Calculated properties

* Ga2AlP2As (P3m1): PET-MAD-S 1.6 (machine-learned potential) shear modulus (Hill average) 45.73 GPa, Young's modulus (Hill average) 113.8 GPa, elastic constant C11 143.3 GPa, elastic constant C12 43.62 GPa, elastic constant C13 34.57 GPa, elastic constant C33 155.2 GPa
* CdHgSSe (P3m1): Stillinger-Weber (force field) shear modulus (Hill average) 27.85 GPa, Young's modulus (Hill average) 72.23 GPa, elastic constant C11 99.76 GPa, elastic constant C12 42.67 GPa, elastic constant C13 37.02 GPa, elastic constant C33 101.0 GPa
* cubic cadmium selenide (F-43m): GGA-PBEsol shear modulus (Hill average) 15.67 GPa, Young's modulus (Hill average) 42.78 GPa, energy relative to the wurtzite structure -1.13 meV/atom; vs measured: CdSe (F-43m): Young's modulus = 53 GPa (film, on GaSb (211)B substrate, nanoindentation); CdSe (P63mc): shear modulus = 15.3 GPa
* HfSiC2 (P6_3mc): PET-MAD-S 1.6 (machine-learned potential) shear modulus (Hill average) 76.67 GPa, Young's modulus (Hill average) 198.5 GPa, elastic constant C11 280.4 GPa, elastic constant C12 93.60 GPa, elastic constant C13 104.0 GPa, elastic constant C33 286.1 GPa
* Sb2SSeI2 (Pmn2_1): MACE-MPA-0+D3(BJ) (machine-learned potential) shear modulus (Hill average) 10.60 GPa, Young's modulus (Hill average) 27.51 GPa, Poisson's ratio (Hill average) 0.297
* Mn3Ru3Ge2 (Amm2): PET-OMat-S (machine-learned potential) shear modulus (Hill average) 56.86 GPa, Young's modulus (Hill average) 151.3 GPa, Poisson's ratio (Hill average) 0.330, longitudinal speed of sound in a polycrystal 4.890 km/s, transverse speed of sound in a polycrystal 2.461 km/s, elastic Debye temperature 344.5 K
* PdNi2 (I4/mmm): PET-OMat-S (machine-learned potential) shear modulus (Hill average) 72.43 GPa, Young's modulus (Hill average) 192.5 GPa, elastic constant C11 289.0 GPa, elastic constant C12 116.4 GPa, elastic constant C13 162.6 GPa, elastic constant C33 223.5 GPa
* cubic diamond (carbon): SevenNet-l3i5 (machine-learned potential) shear modulus (Hill average) 380.2 GPa, Young's modulus (Hill average) 890.7 GPa, elastic constant C11 811.5 GPa, elastic constant C12 271.4 GPa, elastic constant C44 478.2 GPa, Poisson's ratio (Hill average) 0.171; vs measured: shear modulus = 534 GPa, Young's modulus = 1140 GPa (diamond, indenter), C11 = 1076 GPa (diamond, single crystal, 298 K, adiabatic), C12 = 125 GPa (diamond, single crystal, 298 K, adiabatic), C44 = 578 GPa (diamond, single crystal, 298 K, adiabatic), Poisson's ratio = 0.07 (diamond, CVD)
* LiScNbS4 (P2/m): SevenNet-l3i5 (machine-learned potential) shear modulus (Hill average) 22.08 GPa, Young's modulus (Hill average) 56.26 GPa, Poisson's ratio (Hill average) 0.274, longitudinal speed of sound in a polycrystal 4.626 km/s, transverse speed of sound in a polycrystal 2.581 km/s, elastic Debye temperature 317.6 K
* Hf5NbCN5 (P3m1): PET-OMat-S (machine-learned potential) shear modulus (Hill average) 145.0 GPa, Young's modulus (Hill average) 365.5 GPa, elastic constant C11 438.7 GPa, elastic constant C12 151.1 GPa, elastic constant C13 176.7 GPa, elastic constant C33 405.1 GPa
* HgZnSTe (R3m): PET-OMat-S (machine-learned potential) shear modulus (Hill average) 15.02 GPa, Young's modulus (Hill average) 40.25 GPa, elastic constant C11 58.64 GPa, elastic constant C12 27.10 GPa, elastic constant C13 31.68 GPa, elastic constant C33 87.09 GPa
* rock-salt ZnO (Fm-3m): rigid-ion Morse (force field) shear modulus (Hill average) 114.2 GPa, Young's modulus (Hill average) 285.7 GPa, Poisson's ratio (Hill average) 0.251, longitudinal speed of sound in a polycrystal 6.784 km/s, transverse speed of sound in a polycrystal 3.912 km/s, elastic Debye temperature 620.4 K; vs measured: ZnO (P63mc): Young's modulus = 125 GPa (polycrystal, 298 K), Poisson's ratio = 0.348 (ceramic, 298 K, 1.8% porosity), longitudinal speed of sound = 6340 m/s; ZnO (wurtzite, P63mc): shear modulus = 44 GPa (ceramic), transverse speed of sound = 2.857 km/s (single crystal, 298 K, Hill average from single-crystal constants, ultrasonic pulse), Debye temperature = 415.8 K (single crystal, 293 K, from elastic constants, ultrasonic pulse)
* Cd3Hg3SSe5 (P3m1): GGA-PBE (remark: doubtful) shear modulus (Hill average) 13.24 GPa, Young's modulus (Hill average) 36.14 GPa, elastic constant C11 62.60 GPa, elastic constant C12 39.83 GPa, elastic constant C13 30.40 GPa, elastic constant C33 73.92 GPa
* Ga2Al2N3Sb (Pm): PET-OMat-S (machine-learned potential) shear modulus (Hill average) 52.56 GPa, Young's modulus (Hill average) 133.5 GPa
* B2 VFe: PET-OMat-S (machine-learned potential) shear modulus (Hill average) 54.61 GPa, Young's modulus (Hill average) 150.6 GPa, elastic constant C11 252.7 GPa, elastic constant C12 184.2 GPa, elastic constant C44 74.68 GPa, Poisson's ratio (Hill average) 0.379; vs measured: shear modulus = 65.6 GPa (ultrasonic pulse-echo)
* Sc2AlN3 (R3): PET-OMat-S+D3(BJ) (machine-learned potential) shear modulus (Hill average) 61.90 GPa, Young's modulus (Hill average) 163.4 GPa, elastic constant C11 250.1 GPa, elastic constant C12 174.0 GPa, elastic constant C13 121.1 GPa, elastic constant C33 143.0 GPa
* YSc2Al2N5 (R3m): MACE-MPA-0 (machine-learned potential) shear modulus (Hill average) 122.6 GPa, Young's modulus (Hill average) 306.1 GPa, elastic constant C11 383.2 GPa, elastic constant C12 139.7 GPa, elastic constant C13 85.44 GPa, elastic constant C33 437.1 GPa
* Cd6S3SeTe2 (Pmm2): Stillinger-Weber (force field) shear modulus (Hill average) 28.84 GPa, Young's modulus (Hill average) 72.93 GPa, Poisson's ratio (Hill average) 0.264, longitudinal speed of sound in a polycrystal 4.069 km/s, transverse speed of sound in a polycrystal 2.303 km/s, elastic Debye temperature 250.8 K
* CoPtNi6 (P4/mmm): SevenNet-l3i5 (machine-learned potential) shear modulus (Hill average) 81.68 GPa, Young's modulus (Hill average) 219.4 GPa, elastic constant C11 302.7 GPa, elastic constant C12 195.6 GPa, elastic constant C13 199.5 GPa, elastic constant C33 301.2 GPa
* Ti4ZnSiC2 (P-6m2): PET-OMat-S (machine-learned potential) shear modulus (Hill average) 86.00 GPa, Young's modulus (Hill average) 212.9 GPa, elastic constant C11 271.6 GPa, elastic constant C12 86.02 GPa, elastic constant C13 63.18 GPa, elastic constant C33 254.4 GPa
* Ga2AlPAs2 (I-4m2): PET-OMAD-S (machine-learned potential) shear modulus (Hill average) 37.21 GPa, Young's modulus (Hill average) 94.67 GPa, elastic constant C11 127.7 GPa, elastic constant C12 27.58 GPa, elastic constant C13 52.40 GPa, elastic constant C33 102.8 GPa
* CoPtAl (P3m1): EAM (force field) (remark: doubtful: it relaxed to a cell whose proportions differ from the given one's by over 8%) shear modulus (Hill average) 56.39 GPa, Young's modulus (Hill average) 152.9 GPa, elastic constant C11 275.5 GPa, elastic constant C12 150.7 GPa, elastic constant C13 123.4 GPa, elastic constant C33 254.5 GPa
* TaNbSb2 (P1), P1 order with 69% unlike pairs: PET-OMAD-S (machine-learned potential) shear modulus (Hill average) 65.50 GPa, Young's modulus (Hill average) 170.0 GPa, highest zone-centre vibration of the computed cell 254.1 cm⁻¹, energy relative to the Imm2 order 0.692 meV/atom, Poisson's ratio (Hill average) 0.298, longitudinal speed of sound in a polycrystal 4.686 km/s
* Ta7W (Im-3m): MACE-MPA-0 (machine-learned potential) shear modulus (Hill average) 45.70 GPa, Young's modulus (Hill average) 128.4 GPa, elastic constant C11 295.1 GPa, elastic constant C12 187.6 GPa, elastic constant C44 41.00 GPa